DFT results

trigonal SnCr2Te5 [P3m1] by r2SCAN+rVV10 -> mean atomic volume 27.9 Å³/atom
orthorhombic TaGa2Te5 [Amm2] by r2SCAN+rVV10 -> mean atomic volume 27.4 Å³/atom
InZrN [R-3m] by r2SCAN meta-GGA -> mean atomic volume 18.8 Å³/atom
Ru3Si [P21/m] by r2SCAN meta-GGA -> mean atomic volume 13.0 Å³/atom
hexagonal Ti4GaN3 [P63/mmc] by r2SCAN meta-GGA -> mean atomic volume 11.2 Å³/atom
α-CrF4 [P42/mnm] by r2SCAN+U+rVV10 -> mean atomic volume 11.9 Å³/atom [observed: CrF4 (C2/c): volume 12.42 Å³/atom (diffraction)]
orthorhombic Ga2Ca2Te5 [Pna21], no spin by r2SCAN meta-GGA -> mean atomic volume 33.2 Å³/atom
triclinic MnMo2Y [P-1] by r2SCAN meta-GGA -> mean atomic volume 19.4 Å³/atom
monoclinic Bi2FeW [C2/m] by r2SCAN+rVV10 -> mean atomic volume 23.3 Å³/atom
rhombohedral SbSe3 [R-3] by r2SCAN+rVV10 -> mean atomic volume 28.8 Å³/atom
Mn2Ga3 [P4/m] by r2SCAN meta-GGA -> mean atomic volume 14.4 Å³/atom
tetragonal GaZnPt2 [I4/mmm] by r2SCAN meta-GGA -> mean atomic volume 14.4 Å³/atom
triclinic VBi2CsO6 [P-1] by r2SCAN+rVV10 -> mean atomic volume 19.8 Å³/atom
triclinic W2Al2O9 [P-1], no spin by r2SCAN+rVV10 -> mean atomic volume 11.6 Å³/atom
tetragonal Al3Co2Mn2 [I4/mmm] by r2SCAN meta-GGA -> mean atomic volume 12.3 Å³/atom
monoclinic Ta4Ge [C2] by r2SCAN meta-GGA -> mean atomic volume 17.6 Å³/atom
tetragonal MnDySi [P4/nmm] by r2SCAN meta-GGA -> mean atomic volume 19.1 Å³/atom
hexagonal Zr2N2Te [P63/mmc] by r2SCAN+rVV10 -> mean atomic volume 16.6 Å³/atom
hexagonal BiCrTb3Nd3Te [P-6] by DFT (PBEsol) -> mean atomic volume 28.2 Å³/atom
triclinic Y4B3C4 [P-1] by r2SCAN+rVV10 -> mean atomic volume 13.8 Å³/atom
monoclinic Ir3O7 [C2/c] by r2SCAN+rVV10 -> mean atomic volume 10.5 Å³/atom
tetragonal Cu2GeO4 [I41/a] by r2SCAN+U+rVV10 -> mean atomic volume 11.5 Å³/atom
triclinic Ta2AgYTe6 [P-1], no spin by r2SCAN+rVV10 -> mean atomic volume 27.9 Å³/atom
cubic Al8Os15Ta9 [F-43m] by r2SCAN meta-GGA -> mean atomic volume 15.0 Å³/atom
Al2SnAs2 [P3m1] by r2SCAN+rVV10 -> mean atomic volume 23.9 Å³/atom
orthorhombic MnBaSbSe4 [Pnnm] by r2SCAN meta-GGA -> mean atomic volume 32.8 Å³/atom
triclinic In3C2F [P1] by r2SCAN meta-GGA -> mean atomic volume 19.2 Å³/atom
orthorhombic Rh2Y3Ge [Cmcm] by r2SCAN meta-GGA -> mean atomic volume 21.9 Å³/atom
trigonal BiAu2Cs2 [P-3m1] by r2SCANh -> mean atomic volume 40.7 Å³/atom
orthorhombic Nb3S4 [Pnnm] by r2SCAN+rVV10 -> mean atomic volume 17.5 Å³/atom
La2WO5(O2) [P3] by r2SCAN+rVV10 -> mean atomic volume 13.5 Å³/atom
tetragonal Zn3HgSe4 [I-42m] by r2SCAN+rVV10 -> mean atomic volume 23.9 Å³/atom